Calculated properties

C28H32CdO9 (No. 5) | HSE06+D3 | atomic volume: 9.2 Å³/atom; vs lab value: volume = 9.73 Å³/atom (295 K, diffraction)
C12Cl8N4O2 (No. 12) | r²SCANh | calculated Eg^dir: 1.821 eV